First-principles data

Q: What does DFT-PBEsol give for tetragonal CsPbBr2Cl (P4/mmm) (biaxially strained by +0.8% in the (100) plane)?
A: The hole mass (harmonic mean over directions) is 0.155 m_e, the energy relative to the unstrained cell is 0.800 meV/atom and the mean in-plane stress, positive in tension is 0.458 GPa.

Task: estimate the rigid-ion Morse (force field) result for rhombohedral Mg2TiGeO6 (R3) (uniaxial strain ε = -0.5% along [0001]).
Answer: volume 10.2 Å³/atom

Q: What does DFT-PBE give for antiperovskite Sc3SnC?
A: The density of states within about 0.2 eV of the Fermi level is 0.506 states/eV per atom, the shear modulus (Hill average) is 81.57 GPa, the Young's modulus (Hill average) is 193.1 GPa, the elastic constant C11 is 222.5 GPa, the elastic constant C12 is 41.44 GPa and the elastic constant C44 is 76.10 GPa.

Q: What does DFT (LDA) give for monoclinic Na2H2OSe (Pm) (in the unit cell of Na2H2OS)?
A: The computed smallest direct gap is 2.683 eV.

In the lab, InP (zinc blende, F-43m) at ambient pressure shows a highest zone-centre phonon of 302 cm⁻¹ (confocal micro-Raman).
Q: What does DFT-PBEsol give for wurtzite InP (at p = 0.5 GPa) (remark: without LO-TO splitting)?
A: The highest zone-center phonon is 332 cm-1.

Q: What does DFT (r2SCAN) give for NbFeSb half-Heusler (+6.75% [001]/[110] shear strain)?
A: The mean distance to the nearest neighbour is 2.485 Å, the shortest distance from Nb to its first shell of neighbours is 2.463 Å and the longest distance from Nb to its first shell of neighbours is 2.672 Å.

Task: estimate the DFT (LDA) result for monoclinic W2Mo5 (C2/m) (uniaxial strain ε = -0.5% along [001]).
Answer: density of states within about 0.2 eV of the Fermi level 0.573 states/eV per atom

Experimentally, HfO2 (phase not stated) has a formation enthalpy of -1113 kJ/mol (298 K).
Task: estimate the PW91 result for anatase HfO2 (remark: doubtful: it includes the strain energy of another functional's geometry).
Answer: formation energy -3.55 eV/atom